Calculated properties

At the PBE level, the ordered Mg$_{0.6}$Zn$_{0.4}$O (100) surface (C2/m) (8.7 Å film) shows an E$_{vac}$ − E$_{CBM}$ of 4.01 eV.

According to SevenNet-l3i5+D3(BJ) (machine-learned potential), ScSbSe2Te (R3m) has an elastic stiffness constant C$_{44}$ of 18.25 GPa and an isotropic Poisson ratio (VRH) of 0.322.

At the PBE level, the fcc copper (311) surface (4.3 Å film) shows an average DOS within approximately ±0.2 eV of the Fermi level of 0.298 states/eV per atom.

According to r2SCAN, a thin film exposing the (001) face of Ni$_{2}$V (about 8 Å thick) has an average DOS within approximately ±0.2 eV of the Fermi level of 1.362 states/eV per atom.

According to PBE0, substitutional In (site 2 of 2) in 4H-germanium (P6$_{3}$/mmc) (12.5% In) (remark: doubtful) has a total magnetization of the cell of 0.000 μ_B and a max. atomic spin moment m$_{s}$ of 0.000 μ_B.

At the PBEsol level, Ag$_{3}$Cu (Pm-3m) shows a transverse sound velocity v$_{t}$ of the polycrystalline aggregate of 2.038 km s⁻¹ and a Debye temperature from elastic wave velocities of 274.1 K.

According to RPBE, a neutral Cu-site vacancy in AuCuNa$_{6}$O$_{4}$ (Cmmm) (48-atom cell, from the pure elements) (remark: doubtful: it includes the strain energy of another functional's geometry) has a ΔE$_{f}$ of 2.32 eV.

At the vdW-DF2 level, hexagonal nickel nitride shows an average DOS within approximately ±0.4 eV of the Fermi level of 0.660 states/eV per atom.

At the SevenNet-l3i5+D3(BJ) (machine-learned potential) level, Rb2KAsCl5F (I4mm) shows a mean atomic volume of 29.1 Å3/atom.

According to PBE, the CoHfNiSi$_{2}$ (100) surface (I-4m2) (5.6 Å film) has a net spin moment of 0.07 μB/atom.

According to r2SCAN, BeCdHgS$_{4}$Zn (Cm) has an electron effective mass of 0.19 m0.

According to PBEsol, the ordered MnS$_{0.5}$Te$_{0.5}$ (11-20) surface (R3m) (6.3 Å film) has an average DOS within approximately ±0.2 eV of the Fermi level of 0.484 states/eV per atom, a spin polarisation of the electronic states near the Fermi level of 70.25 % and a max. atomic spin moment m$_{s}$ of 4.674 μ_B.

According to PBEsol, Ge3C (R3m) (remark: doubtful: it includes the strain energy of another functional's geometry) has a formation energy of 0.57 eV per atom.

According to HSE06@PBE, a sheet of rhombohedral GeSe (R3m) (2 layers) has a theoretical band gap of 1.47 eV. Experiment gives GeSe (Pnma) a band gap of 1.26 eV (nanostructure, 4 layers, diffuse reflectance).

At the SevenNet-0 (machine-learned potential) level, a neutral O-site vacancy (site 3 of 4) in ordered Sn$_{0.5}$Si$_{0.5}$O$_{2}$ (Pc) (24-atom cell, from the pure elements) shows a ΔE$_{f}$ of 3.97 eV.

At the PBE level, ordered GaP$_{0.5}$As$_{0.5}$ (P3m1) shows a theoretical largest gap near E$_{F}$ of 1.002 eV and a theoretical E$_{LUMO}$ − E$_{HOMO}$ of 1.002 eV. Measurements on GaP0.5As0.5 (alloy, F-43m) find a band gap of 2.0 eV (300 K).